Simulation summary

- InScN2 [P-4m2]: GW (G0W0@PBE) calculated bandgap energy 2.07 eV
- Al [Fm-3m]: DFT (PBE) V/N 16.5 A^3/atom [observed: volume = 16.60 Å³/atom (diffraction)]
- AgBr₄Na₃ [#221]: DFT (PBEsol) shear modulus (VRH average) 12.64 GPa, polycrystalline Young's modulus (Hill) 33.14 GPa, max. Γ phonon freq. (computed cell) 170.7 cm^-1, ΔE_mix vs. Fm3̄m AgBr and Fm3̄m NaBr 6.018 meV/atom, Poisson's ratio from the Hill-averaged bulk and shear moduli 0.310, longitudinal sound velocity v_l (polycrystalline) 3.326 km s⁻¹
- zinc-blende ZnSe [F-43m], +2% biaxial strain in the (001) plane, other dimensions held: HSE06@PBE calculated bandgap energy 2.15 eV [observed: unstrained ZnSe (F-43m): band gap = 2.8 eV (bulk)]
- zinc-blende CdTe [#216], +2.25% biaxial strain in the (111) plane: r2SCAN+D3(BJ) V/N 35.6 A^3/atom [observed: unstrained CdTe (F-43m): volume = 34.01 Å³/atom (diffraction)]
- ZrSiC2 [R3m]: DFT-LDA heat of formation 0.04 eV/atom
- Cu₂P₂Sr [#139], on the lattice of SrCu2As2: r2SCAN meta-GGA average nearest-neighbour interatomic distance 2.600 Å, average nearest-neighbor distance at the 4-coordinate P site 2.420 Å
- half-Heusler MgPtSb: DFT (PBEsol) calculated density 9.169 g/cm^3, average nearest-neighbour interatomic distance 2.717 Å, unit-cell parameter a 6.275 Å, average nearest-neighbor distance at the 8-coordinate Pt site 2.717 Å [observed: a = 6.263 Å (filled zincblende type)]